compound & space group & system & functional & result & experiment \\
\hline
LuOCl & P4/nmm & - & GW (G0W0@r²SCAN) & theoretical electronic band gap 7.16 eV & - \\
Ca$_3$La$_3$Mg$_2$As$_6$ & R3, No. 146 & - & DFT-r2SCAN & mass density 4.58 g/cc; energy relative to the most stable decomposition products 128 meV/atom; cohesive energy (E$_{coh}$) 4.10 eV atom⁻¹; DOS(E$_F$) 0.37 per eV per atom & - \\
BaMg2V2O8 & R-3 & - & r²SCAN+rVV10 & mean atomic volume 12.6 Å³/atom & BaMg2V2O8 (I41/acd): volume 12.55 Å³/atom (diffraction) \\
Ca$_5$Ni$_2$O$_8$ & Immm, No. 71 & - & DFT-r2SCAN & heat of formation -2.44 eV atom⁻¹ & - \\
CoF$_4$ & I4$_1$md, No. 109 & - & r²SCAN+U & heat of formation -1.64 eV atom⁻¹ & - \\
Si(CN)Cl$_3$ & R3m, No. 160 & - & r²SCAN+D4 & heat of formation -0.73 eV atom⁻¹ & - \\
LaYCo$_6$Ni$_4$ & P6/mmm, No. 191 & double counting: fixed, kelvin: 600 & PBEsol+DMFT at 600 K with a fixed double counting & relative DMFT spectral weight of the magnetic ions at the poorer gap edge (taken as 0 for no gap or a gap set by a wide band) 0.0 % & - \\
MgF$_2$ & I4$_1$/amd, No. 141 & - & r²SCAN+D3 & mass density 2.91 g/cc & MgF2 (sellaite, P42/mnm): density 3.18 g/cm³ \\
KLu(CO3)2 & C2/c & - & PBE0 & net spin moment 0.00 μB/atom & - \\
CaPt$_2$AuGe & P4/nmm, No. 129 & - & DFT-PBE & mean atomic volume 19.6 Å³/atom & - \\
AgWF8 & P21 & - & r²SCAN+U & mass density 4.46 g/cc; energy relative to the most stable decomposition products 34 meV/atom & - \\
Lu2Si2O7 & C2/m & - & DFT-r2SCAN & ε$_∞$ (r2SCAN) 3.09 & - \\